Calculations on an isolated sheet of ZnCl2 (biaxial strain ε_∥ = -0.75%) with PET-OMAD-S (machine-learned potential) (remark: without LO-TO splitting) yield a highest-frequency Γ mode without LO–TO splitting of 272 1/cm.
Calculations on MoSiGe in P3212, #153 (+1.5% equibiaxial strain in (11-20)) with TASK (remark: doubtful: the gap is so narrow that the bands may be crossed or inverted) yield a calculated band gap of 0.1 eV.
With PET-OMAD-S (machine-learned potential), we obtain for ordered SnCdSe0.5Te1.5 in Cmmm, #65 (remark: without LO-TO splitting) a highest-frequency Γ mode without LO–TO splitting of 130 1/cm.
Calculations on LaZn3O4 in Pm-3n, #223 with SevenNet-0 (machine-learned potential) yield a G_Hill of 31.24 GPa, a Young's modulus (Voigt–Reuss–Hill average) of 86.77 GPa, an elastic stiffness constant C11 of 196.6 GPa, an elastic stiffness constant C12 of 96.85 GPa, an elastic stiffness constant C44 of 22.63 GPa and a ν_VRH of 0.389.
Calculations on In2S2Te in Immm with r2SCAN yield an average DOS within approximately ±0.2 eV of the Fermi level of 0.212 states/eV per atom.
Calculations on Ta3Ru3Cu4 in P3m1, #156 with LDA yield an average DOS within approximately ±0.2 eV of the Fermi level of 0.925 states/eV per atom.
Calculations on C2H6Cl5SeTa in Cmc21, #36 (+2% (001) biaxial strain, out-of-plane dimension fixed) with rVV10 yield a hole effective mass (harmonic mean over directions) of 4.083 m0, a strain-induced change in total energy of 1.109 meV atom⁻¹ and a mean in-plane stress σ_∥ (positive = tensile) of 0.472 GPa.
With r2SCAN, we obtain for HgIn4P4Te in R3m a volume per atom of 27 Å3/atom.
Calculations on NaNbO2 in P-6m2, #187 with PBEsol yield a volume per atom of 11 Å3/atom. Experiment gives NaNbO2 (P63/mmc) a volume of 11.01 Å³/atom (diffraction).
Calculations on IrMoO5 in Amm2, #38 (at 2 GPa) with MS-B86bl yield an average DOS within approximately ±0.2 eV of the Fermi level of 0.245 states/eV per atom.
Calculations on ordered TiRhSb0.75As0.25 in P-43m, #215 with HSE06 yield a unit cell dimension a of 6.011 angstrom, a crystal density of 7.976 g/cm³ and a mean NN distance of 2.586 angstrom.
Calculations on La2Ni3MnGe4 in P-4m2, #115 with HSE06 yield a formation enthalpy of -0.7 eV per atom.
With LDA+SOC, we obtain for Sr6IrO in P-31m (-0.8% uniaxial strain along [0001]) an average DOS within approximately ±0.2 eV of the Fermi level of 0.651 states/eV per atom, a strain-induced change in total energy of 0.428 meV atom⁻¹ and a σ (uniaxial, tension positive) of -0.483 GPa.
Calculations on FePt6Ni in P4/mmm, #123 (+2% (001) biaxial strain, out-of-plane dimension fixed) with PBEsol yield a magnetic moment per atom of 0.6 μB per atom.
Calculations on TiFeB2 in P21/c, #14 with PBEsol yield a volume per atom of 9 Å3/atom.
Calculations on CuHg2GaS4 in I-42m, #121 with r2SCAN yield a G_Hill of 22.24 GPa, a Young's modulus (Voigt–Reuss–Hill average) of 60.28 GPa, an elastic stiffness constant C11 of 85.88 GPa, an elastic stiffness constant C12 of 57.78 GPa and an elastic stiffness constant C13 of 61.59 GPa.